Simulation summary

Rb2NaHoF6 (I4/m, #87); DFT (PBEsol); cell volume per atom: 17.2 Å3/atom
MoRu2Al6 (Fmmm, #69), +1% isotropic strain within the (001) plane; r2SCAN meta-GGA; largest Mo–ligand distance in the first coordination shell: 3.192 Å; strain perpendicular to the (001) plane: -0.814 %
HfNi4Au (F-43m); DFT (PBEsol); cell volume per atom: 12.7 Å3/atom
TiMoAs2 (Pmc21, #26), [001] axis strained by +2%, remaining dimensions unchanged; r2SCAN meta-GGA; mean NN distance: 2.523 Å; shortest Ti–X distance (X in the first shell): 2.515 Å; largest Ti–ligand distance in the first coordination shell: 2.961 Å
ordered OsAsTe0.5Se0.5 (P-1, #2); PET-OMat-S (machine-learned potential); lowest q = 0 optical phonon frequency ν_opt (minus sign if imaginary): 89.57 cm-1
Y3Co7Ni2 (R-3m, #166); BEEF-vdW (remark: doubtful: it includes the strain energy of another functional's geometry); formation energy: -0.19 eV atom⁻¹
CdSiO3 (R-3, #148); SevenNet-0 (machine-learned potential); cell volume per atom: 10.7 Å3/atom; vs experimental value: CdSiO3 (P21/c): volume = 12.62 Å³/atom (293 K, diffraction)
NpAu2Sn2 (I4/mmm, #139); DFT-LDA (remark: not the ground state); cell volume per atom: 22.3 Å3/atom
ordered Hf0.25Ti0.75O2 (Immm, #71), uniaxial strain ε = -0.8% along [100]; PET-MAD-S 1.6 (machine-learned potential); strain energy: 0.855 meV/atom; σ (uniaxial, tension positive): -3.113 GPa
ordered Hf0.75Zr0.25Fe (P4/mmm, #123); LAK; N(E) within ~0.2 eV of EF: 0.140 states/eV per atom
ordered In0.5Al0.5P0.75Sb0.25 (Cm, #8); PBEsol+D3; cell volume per atom: 24.2 Å3/atom
L12 PtNi3 (Pm-3m, #221), uniaxial strain ε = -1.5% along [110]; DFT (PBEsol); net magnetization: 0.62 μ_B/atom; vs experimental value: unstrained PtNi3 (Cu3Au type (L1_2), ordered, Pm-3m): saturation moment per atom = 0.38 μB (annealed, ordered; extrapolated to 0 K)
Ti6Cr5Al (Immm); DFT (PBEsol); cell volume per atom: 13.9 Å3/atom
Sn6SSe4Te (P3m1, #156); PET-OMat-S (machine-learned potential); formation energy: -0.41 eV atom⁻¹
Sr4Ru2CoNiSi4 (P1, #1); DFT-LDA; computed band gap: 0.00 eV
BTe3O3F15 (P63/m, #176), -3% isotropic strain within the (0001) plane; TPSSh; computed smallest valence-to-conduction band gap at the same k-point: 5.838 eV
LiAg2PSe4 (I-4); DFT (PBEsol); cell volume per atom: 23.5 Å3/atom
Ga4AlP2As3 (Imm2), +2.4% biaxial strain in the (010) plane, other dimensions held; DFT (PBEsol); effective mass of electrons: 0.05 m₀
Bi2O3 (P63mc); TM; cell volume per atom: 15.0 Å3/atom; vs experimental value: Bi2O3 (P-421c): volume = 16.91 Å³/atom (diffraction)
GaAg3 (P63/mmc, #194); r2SCAN meta-GGA; formation energy: 0.01 eV atom⁻¹
ZrSn2S2Se4 (Cm, #8); PET-OMat-S+D3(BJ) (machine-learned potential); cell volume per atom: 24.5 Å3/atom
NiMn2TiO6 (R3, #146); DFT (PBEsol); formation energy: -1.89 eV atom⁻¹
LaLuO3 (P3m1); vdW-DF-C09; effective mass of electrons: 1.12 m₀
Cu2CdSiO4 (Ama2, #40); SCAN+rVV10 (remark: doubtful: it includes the strain energy of another functional's geometry); formation energy: -1.41 eV atom⁻¹